Simulation summary

Formula; Space group; Functional; Result; experiment
Sr2Pd2Al; Fdd2; r2SCAN; "CIELAB lightness 81; a* (CIELAB colour) -1; CIE b* 14; chroma in the CIE L*a*b* colour space 14"; -
Zn3Au2Hf; P6/mmm; r2SCAN; "interband contribution to ε2 at 0.5 eV 32; interband contribution to ε2 at 0.75 eV 35; interband contribution to ε2 at 1 eV 56; interband contribution to ε2 at 1.25 eV 34; interband contribution to ε2 at 1.5 eV 23; interband contribution to ε2 at 2 eV 15"; -
TaZn2N3; Cmc21; HSE06; calculated band gap 3.51 eV; TaZn2N3 (alloy, P63mc): band gap = 2.4 eV (film, UV-Vis absorption)
TlPd5As; P4/mmm; r2SCAN; "elastic stiffness constant C11 205 GPa; elastic stiffness constant C12 141 GPa; elastic stiffness constant C13 115 GPa; elastic stiffness constant C33 217 GPa; elastic stiffness constant C44 57.9 GPa; elastic stiffness constant C66 74.2 GPa"; -
La2NS; R-3m; r2SCAN; bulk modulus 103 GPa; -
Sr6Bi2PSe; P21/c; r2SCAN+rVV10; "Sr–P nearest-neighbor distance 2.93 angstrom; Sr–Se nearest-neighbor distance 3.03 angstrom; Sr–Bi nearest-neighbor distance 3.37 angstrom"; -
ZnAu3Th2; Imm2; r2SCAN; "avg. Bader charge (Th) 1.77 e; avg. Bader charge (Au) -1.14 e; avg. Bader charge (Zn) -0.10 e"; -
Ru3Zr2Hf; P4/mmm; r2SCAN; resistivity × MFP, worst axis 19.8 ×10⁻¹⁶ Ω m²; -
Zn3CaCs4F12; R-3m; r2SCAN; "hydrostatic pressure coefficient of the energy gap 92.0 meV/GPa; calculated bandgap volume deformation potential αV -4.67 eV; calculated dE_g^dir/d ln V -4.66 eV; bulk modulus 50.8 GPa"; -
InPtPd; C2/m; r2SCAN; "interband contribution to ε2 at 3 eV 11; interband contribution to ε2 at 5 eV 7.1"; -
YPd2Zn; Pmmn; r2SCAN; "average atomic basin volume of yttrium from Bader analysis 14.6 Å³; average atomic basin volume of palladium from Bader analysis 20.9 Å³; average atomic basin volume of zinc from Bader analysis 15.2 Å³"; -
Bi3Se4; R-3m; r2SCAN+rVV10; Bi–Se nearest-neighbor distance 2.85 angstrom; -